Formula  Symmetry  Case  Method  Remark  V/N [A^3/atom]  experiment
NbWMoSi6  Fmm2, no. 42  (001) biaxial strain, ε = +1.2%  PET-MAD-S 1.6 (machine-learned potential)  -  14.0  -
AgIn  P-3m1, no. 164  (0001) biaxial strain, ε = +1%  AM05  -  20.9  -
Au2PdSn3  R-3c, no. 167  -  GGA-PBE  -  22.7  -
Ta2O5 (tantalum pentoxide)  Pmmn, no. 59  (001) biaxial strain, ε = -1.5%  CHGNet 0.3.0 (machine-learned potential)  -  13.9  unstrained Ta2O5 (Pmmm): volume 12.73 Å³/atom (diffraction)
HfZrTi2Si8  C222, no. 21  -  GGA-PBEsol  -  15.0  -
antiperovskite Fe3AlC  -  -  MACE-MPA-0 (machine-learned potential)  -  10.5  -
RbBa2PCl2  P-6m2, no. 187  -  DFT-LDA  -  32.8  -
Sc2AlGaO6  R3, no. 146  (0001) biaxial strain, ε = +1.2%  GGA-PBEsol  -  10.3  -
Cd3SeTe2  P3m1, no. 156  -  DFT-LDA  -  30.6  -
FeMn3  Pm-3m  -  GGA-PBE  doubtful  10.6  -
BiSbTe3  R3m  +1.5% uniaxial strain along [11-20]  PBE+D3(BJ)  -  32.7  -
Pb2AlTaO6  P4/mmm, no. 123  -  PET-OMAD-S+D3(BJ) (machine-learned potential)  -  11.9  -
Li2CdZnF6  R3, no. 146  under uniaxial strain of +2.4% in the [11-20] direction  GGA-PBEsol  -  11.2  -
Cr3Ge2  P-6m2, no. 187  -  r²SCAN  -  13.7  -
Pd2Te2SeS  P3m1, no. 156  P3m1 site ordering, fraction of unlike pairs = 12%  DFT-LDA  -  20.1  -
Sc2TaVO8  I-4, no. 82  -  r2SCAN+rVV10  -  10.6  -
Cu4TiS4  I-42m, no. 121  -  GGA-PBEsol  -  16.7  -
TaVMoO8  Cm, no. 8  -  GGA-PBEsol  -  13.2  -
SnMgS2  P4mm  -  rev-vdW-DF2  -  24.6  -
ordered GeS0.5Se1.5  C2, no. 5  (001) biaxial strain, ε = -2.4%  r²SCAN  -  26.5  -
Ru3Co6Cu5  P3m1, no. 156  under uniaxial strain of -0.5% in the [0001] direction  GGA-PBEsol  -  11.5  -
hcp chromium  -  -  CHGNet 0.3.0 (machine-learned potential)  -  11.9  Cr (Im-3m): volume 11.99 Å³/atom (diffraction)
ZrMoS5  I4mm, no. 107  P = 6 GPa  PET-OMat-S (machine-learned potential)  -  23.1  -
Bi2Se3 (bismuth selenide)  R-3m, no. 166  -  GGA-PBEsol  -  26.5  volume 28.38 Å³/atom (diffraction)